Calculated properties

HSE06@PBE predicts that a nanosheet of alpha-GeSe (Pnma) (3-layer stack) has a calculated minimum direct band gap of 1.400 eV. Experiment gives GeSe (Pnma) a smallest direct gap of 1.52 eV (nanostructure, 4 layers, diffuse reflectance).
PBE+D3(BJ) gives a nanosheet of HfSSe (C2/m) (number of layers: 1) a calculated minimum direct band gap of 0.673 eV.
HSE06@PBE predicts that a (0 1 0)-oriented surface of AgTlTe (Pnma) (7.3 Å thick film) has a calculated minimum direct band gap of 1.316 eV.
DFT-PBE predicts that a (1 0 0)-oriented surface of InGa2P2As (Imm2) (4.0 Å thick film) has a calculated minimum direct band gap of 1.845 eV.